Calculations on ScInGa<sub>2</sub>O<sub>6</sub> (space group R3) with MACE-MPA-0+D3(BJ) (machine-learned potential) yield a mean atomic volume of 11 Å³ per atom.
With PBEsol, we obtain for Fe<sub>2</sub>PtPd<sub>3</sub>Ni<sub>2</sub> (space group Pmm2) a mean atomic volume of 13 Å³ per atom.
Calculations on Gd<sub>3</sub>Ir<sub>4</sub>Cd<sub>8</sub> (space group Fm-3m) with PBE+U yield a mean atomic volume of 21 Å³ per atom.
With MACE-MPA-0+D3(BJ) (machine-learned potential), we obtain for YInN2 (space group P-4m2) a mean atomic volume of 17 Å³ per atom.
Calculations on ZnHgSeTe (space group R3m) (-3% biaxial strain in the (10-10) plane) with PET-MAD-S 1.6 (machine-learned potential) yield a mean atomic volume of 28 Å³ per atom.
With PBE, we obtain for InGaN2 (space group Cm) (+1.5% uniaxial strain along [010]) a mean atomic volume of 14 Å³ per atom.
Calculations on wurtzite gallium mononitride with r2SCAN yield a mean atomic volume of 11 Å³ per atom. When it is measured, the volume is 11.52 Å³/atom (diffraction).
Calculations on GaAl<sub>6</sub>P<sub>7</sub> (space group R3m) (uniaxially strained by +1% along [1-100]) with MACE-MPA-0+D3(BJ) (machine-learned potential) yield a mean atomic volume of 20 Å³ per atom.
With PBE, we obtain for ordered MgGa<sub>0.5</sub>Al<sub>1.5</sub>O<sub>4</sub> (space group C2/m) (-2.4% equibiaxial strain in (100)) a mean atomic volume of 10 Å³ per atom.
Calculations on Na<sub>3</sub>Hg (space group Fm-3m) with PET-OMat-S (machine-learned potential) yield a mean atomic volume of 30 Å³ per atom.
Calculations on rutile-type zirconium(IV) oxide (space group P4<sub>2</sub>/mnm) with SevenNet-l3i5 (machine-learned potential) yield a mean atomic volume of 13 Å³ per atom. In the lab, ZrO2 (P21/c) shows a volume of 11.72 Å³/atom (diffraction).
With EAM (force field), we obtain for WMoAgAl5 (space group P4/mmm) (+1.2% biaxial strain in the (100) plane) a mean atomic volume of 17 Å³ per atom.
Calculations on TlAuNSb (space group R3m) (at 3 GPa) with PBEsol yield a mean atomic volume of 21 Å³ per atom.
Calculations on CsRbZrF<sub>6</sub> (space group P-3m1) with r2SCAN yield a mean atomic volume of 18 Å³ per atom.
With PET-OMAD-S (machine-learned potential), we obtain for ordered Ta<sub>0.5</sub>Nb<sub>0.5</sub>Co<sub>3</sub> (space group P4/mmm) (P = 16 GPa) a mean atomic volume of 11 Å³ per atom.
With LDA, we obtain for rocksalt germanium carbide a mean atomic volume of 10 Å³ per atom.
With PBEsol, we obtain for Fe<sub>2</sub>PdNi<sub>9</sub> (space group Cmmm) a mean atomic volume of 11 Å³ per atom.
With PBEsol, we obtain for Pd5RuGe3 (space group Amm2) a mean atomic volume of 15 Å³ per atom.
Calculations on InAlP2 (space group P-4m2) (+1% uniaxial strain along [001]) with SevenNet-0 (machine-learned potential) yield a mean atomic volume of 24 Å³ per atom.
With PBEsol, we obtain for Ba<sub>3</sub>Hf<sub>2</sub>ZrO<sub>9</sub> (space group P-3m1) a mean atomic volume of 15 Å³ per atom.
With PET-MAD-S 1.6 (machine-learned potential), we obtain for ordered NiGe<sub>0.5</sub>Si<sub>0.5</sub> (space group Pmc2<sub>1</sub>) a mean atomic volume of 13 Å³ per atom.
Calculations on Mo<sub>2</sub>VN<sub>3</sub> (space group Pmn2<sub>1</sub>) with PET-OMat-S (machine-learned potential) yield a mean atomic volume of 10 Å³ per atom.
Calculations on wurtzite InSb (space group P63mc) with MACE-MPA-0 (machine-learned potential) yield a mean atomic volume of 36 Å³ per atom. Experimentally, InSb (F-43m) has a volume of 33.85 Å³/atom (diffraction).
Calculations on Li<sub>3</sub>Au (space group Fm-3m) with LDA yield a mean atomic volume of 14 Å³ per atom. In the lab, Li3Au (Fm-3m) shows a volume of 15.64 Å³/atom (diffraction).
With PBEsol, we obtain for WZrSi<sub>2</sub> (space group Pmc2<sub>1</sub>) (remark: doubtful: it relaxed to a cell whose proportions differ from the given one's by over 8%) a mean atomic volume of 16 Å³ per atom.
With PBEsol, we obtain for ordered In<sub>0.125</sub>Al<sub>0.875</sub>N (space group P4/mmm) (+3% equibiaxial strain in (001)) a mean atomic volume of 9 Å³ per atom.
With SevenNet-l3i5 (machine-learned potential), we obtain for TiNb<sub>2</sub>TaO<sub>8</sub> (space group Pm) (-1.6% equibiaxial strain in (010)) a mean atomic volume of 12 Å³ per atom.
Calculations on La<sub>6</sub>ZnSnC<sub>2</sub> (space group P4/mmm) with SevenNet-l3i5 (machine-learned potential) yield a mean atomic volume of 29 Å³ per atom.
Calculations on InGaAsBi (space group Pmm2) (-1.2% equibiaxial strain in (100)) with PBE yield a mean atomic volume of 31 Å³ per atom.
With PET-OMat-S (machine-learned potential), we obtain for La4Y2O9 (space group C2/m) a mean atomic volume of 16 Å³ per atom.
Calculations on MnFe2Co (space group P3m1) with MEAM (force field) yield a mean atomic volume of 12 Å³ per atom.
With r2SCAN, we obtain for Cd<sub>6</sub>SeTe<sub>5</sub> (space group P2/m) a mean atomic volume of 28 Å³ per atom.